- VCuAl in P4/nmm: PET-OMAD-S (machine-learned potential) mean atomic volume 13.1 Å^3/atom
- USb2 in P4/nmm: r2SCAN (remark: not the ground state) mean atomic volume 27.9 Å^3/atom; vs experiment: volume 26.59 Å³/atom (diffraction)
- CaTiCl6 in R-3: PBEsol mean atomic volume 24.6 Å^3/atom
- Sc2Pt6B in Fm-3m: PBEsol mean atomic volume 15.0 Å^3/atom
- Bi3SbTe6 in R3m: GFN1-xTB (tight binding) mean atomic volume 30.2 Å^3/atom
- CsBe4As3 in P4/mmm: PBEsol mean atomic volume 18.4 Å^3/atom
- C2H7N3O2 in P-1, +1.2% biaxial strain in the (010) plane: r²SCAN+D3(BJ) mean atomic volume 7.7 Å^3/atom; vs experiment: unstrained C2H7N3O2 (P-1): volume 7.98 Å³/atom (293 K, diffraction)
- PF3 in P63, at 3 GPa: r²SCAN+D3(BJ) mean atomic volume 13.4 Å^3/atom
- MgZn6Se5Te2 in R3m, -1.6% biaxial strain in the (0001) plane: r2SCAN mean atomic volume 24.3 Å^3/atom
- YRu2Cd3 in P6/mmm, at 20 GPa: HSE06 mean atomic volume 17.5 Å^3/atom
- BaAlGeF in P4/nmm: SG4 mean atomic volume 21.4 Å^3/atom
- InCrO2 in C2/m: r2SCAN mean atomic volume 12.6 Å^3/atom
- CuInSn6 in R-3, -2.4% uniaxial strain along [1-100]: HSE06 mean atomic volume 26.1 Å^3/atom
- Mg3MnO4 in Pmmm, -0.8% biaxial strain in the (010) plane: PBEsol mean atomic volume 9.6 Å^3/atom
- Ga5AlP2Sb4 in C2: PBEsol mean atomic volume 25.4 Å^3/atom
- CS14 in R-3m, at 1 GPa: rVV10 mean atomic volume 23.9 Å^3/atom; vs experiment: CS14 (R-3m) at ambient pressure: volume 25.30 Å³/atom (diffraction)
- K4Co7O16 in P21: CAM-B3LYP mean atomic volume 12.4 Å^3/atom
- O1-NiO2 in P-3m1: rev-vdW-DF2 mean atomic volume 9.8 Å^3/atom
- Y2Pt4CdGa in P-3m1: PET-OMat-S (machine-learned potential) mean atomic volume 19.8 Å^3/atom
- PbAg2GeO4 in I222, at 16 GPa: PBEsol mean atomic volume 12.8 Å^3/atom
- CuBa2Fe2N3 in C2/c: HSE06 mean atomic volume 17.6 Å^3/atom
- Ba4SnGeBi4 in Cm: r2SCAN mean atomic volume 38.8 Å^3/atom
- Nb4Mo8IrRh3 in Cm: r2SCAN mean atomic volume 15.8 Å^3/atom
- Zn5In2S8 in I-4m2: r2SCAN mean atomic volume 21.6 Å^3/atom
- B6NP4As in P3m1: r2SCAN mean atomic volume 11.1 Å^3/atom
- Pb3SnTe4 in Cmmm: GFN1-xTB (tight binding) mean atomic volume 28.8 Å^3/atom
- Mg3BN3 in P4/mmm, +1% biaxial strain in the (001) plane: MACE-MPA-0 (machine-learned potential) mean atomic volume 11.1 Å^3/atom; vs experiment: unstrained Mg3BN3 (P63/mmc): volume 12.46 Å³/atom (diffraction)
- Ca2ScO3F in P4/nmm: HSE06 mean atomic volume 13.9 Å^3/atom
- Cu4Hf2Te5S in Cm: MACE-MPA-0 (machine-learned potential) mean atomic volume 24.6 Å^3/atom
- Ag7Pb3 in C2/m, at 2.5 GPa: PBEsol mean atomic volume 19.4 Å^3/atom
- CrRu2ZnN in P4/mmm: PBEsol mean atomic volume 12.0 Å^3/atom
- MnPt2Co3 in C2/m, +1.5% uniaxial strain along [010]: PET-OMat-S (machine-learned potential) mean atomic volume 12.1 Å^3/atom